Calculated properties

## LiBH4 (P212121)
DFT (r2SCAN) results
remark: without LO-TO splitting
highest-frequency Γ mode without LO–TO splitting: 2492 cm-1

## RbLiSn2Te3 (R3m, No. 160)
r2SCAN+rVV10 results
remark: without LO-TO splitting
highest-frequency Γ mode without LO–TO splitting: 343 cm-1

## K2NiS2 (Immm, No. 71)
r2SCAN+rVV10 results
remark: without LO-TO splitting
highest-frequency Γ mode without LO–TO splitting: 358 cm-1

## TlSrPS4 (P21/m, No. 11)
r2SCAN+rVV10 results
remark: without LO-TO splitting
highest-frequency Γ mode without LO–TO splitting: 573 cm-1

## KNaAl2O(BO3)2 (C2, No. 5)
DFT (r2SCAN) results
remark: without LO-TO splitting
highest-frequency Γ mode without LO–TO splitting: 1297 cm-1

## NaBaFeH7 (C2221)
DFT (r2SCAN) results
remark: without LO-TO splitting
highest-frequency Γ mode without LO–TO splitting: 1989 cm-1

## K2NaCl3 (Cmmm, No. 65)
DFT (r2SCAN) results
remark: without LO-TO splitting
highest-frequency Γ mode without LO–TO splitting: 189 cm-1

## GeBr2 (P-3)
r2SCAN+rVV10 results
remark: without LO-TO splitting
highest-frequency Γ mode without LO–TO splitting: 213 cm-1

## Sr2BiNbO6 (R3, No. 146)
DFT (r2SCAN) results
remark: without LO-TO splitting
highest-frequency Γ mode without LO–TO splitting: 755 cm-1

## KNa2PO4 (Pmn21, No. 31)
r2SCAN+rVV10 results
remark: without LO-TO splitting
highest-frequency Γ mode without LO–TO splitting: 1057 cm-1

## MoTe4Br (P-1)
r2SCAN+rVV10 results
remark: without LO-TO splitting
highest-frequency Γ mode without LO–TO splitting: 280 cm-1

## KLi2F3 (P-62m, No. 189)
r2SCAN+rVV10 results
remark: without LO-TO splitting
highest-frequency Γ mode without LO–TO splitting: 635 cm-1

## Ruddlesden-Popper barium orthoplumbate
DFT (r2SCAN) results
remark: without LO-TO splitting
highest-frequency Γ mode without LO–TO splitting: 557 cm-1

## K2NbSbO6 (R-3m)
DFT (r2SCAN) results
remark: without LO-TO splitting
highest-frequency Γ mode without LO–TO splitting: 875 cm-1

## NaTl3Se4 (I422, No. 97)
r2SCAN+rVV10 results
remark: without LO-TO splitting
highest-frequency Γ mode without LO–TO splitting: 200 cm-1

## LiAsTe2 (R-3m, No. 166)
HSE06+D3 results
remark: without LO-TO splitting
highest-frequency Γ mode without LO–TO splitting: 276 cm-1

## CsGaO2 (C2/c)
DFT (r2SCAN) results
remark: without LO-TO splitting
highest-frequency Γ mode without LO–TO splitting: 659 cm-1

## niobium oxide diiodide (NbOI2) (C2, No. 5)
DFT (r2SCAN) results
remark: without LO-TO splitting
highest-frequency Γ mode without LO–TO splitting: 511 cm-1
measured: highest zone-centre phonon = 612 cm⁻¹ (Raman)

## HT-K2LiAlF6
r2SCAN+rVV10 results
remark: without LO-TO splitting
highest-frequency Γ mode without LO–TO splitting: 693 cm-1

## KCaF3 (Pm-3m)
r2SCAN+rVV10 results
remark: without LO-TO splitting
highest-frequency Γ mode without LO–TO splitting: 456 cm-1

## barium zinc niobate (Ba3ZnNb2O9) (P-3m1, No. 164)
DFT (r2SCAN) results
remark: without LO-TO splitting
highest-frequency Γ mode without LO–TO splitting: 785 cm-1
measured: highest zone-centre phonon = 783.7 cm⁻¹ (powder, 295 K, Raman)

## Rb2Ti3O7 (R-3m, No. 166)
DFT (PBEsol) results
remark: without LO-TO splitting
highest-frequency Γ mode without LO–TO splitting: 906 cm-1

## potassium tin tribromide (KSnBr3) (R3c, No. 161)
r2SCAN+rVV10 results
remark: without LO-TO splitting
highest-frequency Γ mode without LO–TO splitting: 169 cm-1

## LiAu2PS4 (I222, No. 23)
r2SCAN+D4 results
remark: without LO-TO splitting
highest-frequency Γ mode without LO–TO splitting: 535 cm-1

## Th2(CN2)N2 (P-3m1)
DFT (r2SCAN) results
remark: without LO-TO splitting
highest-frequency Γ mode without LO–TO splitting: 2072 cm-1

## LiAlF4 (Cccm)
DFT (r2SCAN) results
remark: without LO-TO splitting
highest-frequency Γ mode without LO–TO splitting: 692 cm-1

## Mg6V4As2O21 (C2/m, No. 12)
DFT (r2SCAN) results
remark: without LO-TO splitting
highest-frequency Γ mode without LO–TO splitting: 1032 cm-1

## NaAlGeO4 (I-4, No. 82)
DFT (r2SCAN) results
remark: without LO-TO splitting
highest-frequency Γ mode without LO–TO splitting: 889 cm-1

## La2(CN2)3 (R-3c, No. 167)
DFT (r2SCAN) results
remark: without LO-TO splitting
highest-frequency Γ mode without LO–TO splitting: 2214 cm-1
measured: La2(CN2)3 (C2/c): highest zone-centre phonon = 2029 cm⁻¹ (powder, FT-IR in KBr pellet)

## KScOF2 (P4/mmm, No. 123)
DFT (r2SCAN) results
remark: without LO-TO splitting
highest-frequency Γ mode without LO–TO splitting: 452 cm-1

## lutetium oxychloride (LuOCl) (P4/nmm, No. 129)
r2SCAN+D4 results
remark: without LO-TO splitting
highest-frequency Γ mode without LO–TO splitting: 562 cm-1

## magnesium hexafluorotitanate (MgTiF6) (Fm-3m, No. 225)
DFT (r2SCAN) results
remark: without LO-TO splitting
highest-frequency Γ mode without LO–TO splitting: 681 cm-1